First-principles data

HSE06@PBE gives an atomically thin sheet of WTeS (space group C2/m) (N = 2 layers) a computed smallest direct gap of 1.573 eV.
HSE06@PBE predicts that the (010) surface of Ga2AlPAs2 (space group Imm2) (12.0 Å film) has a computed smallest direct gap of 2.129 eV.
HSE06@PBE predicts that Bi3Sb3Se4Te5 (space group Cm) (remark: doubtful: the gap is so narrow that the bands may be crossed or inverted) has a computed smallest direct gap of 0.021 eV.
DFT (PBEsol) predicts that a (100)-oriented SnHfO4 surface (space group Cmmm) (slab thickness = 6.8 Å) has a computed smallest direct gap of 1.805 eV.
HSE06@PBE gives an atomically thin sheet of WSeTe (space group P-3m1) (N = 2 layers) a computed smallest direct gap of 1.799 eV.
r²SCAN+D3(BJ) gives a (100)-oriented BaLi2GeS4 surface (space group I-42m) (slab thickness = 13.4 Å) a computed smallest direct gap of 2.610 eV. Measurements on bulk BaLi2GeS4 (I-42m) find a band gap of 3.66 eV (powder).
DFT (PBE) predicts that a (100)-oriented InGa2P2As surface (space group Imm2) (slab thickness = 8.1 Å) has a computed smallest direct gap of 1.350 eV.
HSE06@PBE gives a (110)-oriented RhTaO4 surface (space group I41md) (slab thickness = 9.5 Å) a computed smallest direct gap of 2.236 eV.
DFT (PBEsol) predicts that a (111)-oriented c-elemental silicon surface (hydrogen-terminated film, 15.7 Å thick) has a computed smallest direct gap of 1.599 eV. When bulk Si (Fd-3m) is measured, the smallest direct gap is 3.4 eV (298 K, at Γ).
PBE+D3(BJ) predicts that a (100)-oriented ordered Ge0.5Si0.5O2 surface (space group Pmn21) (slab thickness = 5.5 Å) has a computed smallest direct gap of 3.017 eV.
PBE0@PBE predicts that the (100) surface of In2Ga3P5 (space group Imm2) (4.0 Å film) has a computed smallest direct gap of 3.201 eV. In the lab, Ga0.6In0.4P (alloy, F-43m) shows a band gap of 1.85 eV (approximate; 30-35 nm film made by In ion implantation of GaP(111) and annealing).
LDA (VWN) predicts that a sheet of PbSe (space group Cmcm) (1 layer) has a computed smallest direct gap of 1.163 eV. Experimentally, bulk PbSe (rocksalt, Fm-3m) has a smallest direct gap of 0.29 eV (300 K, direct).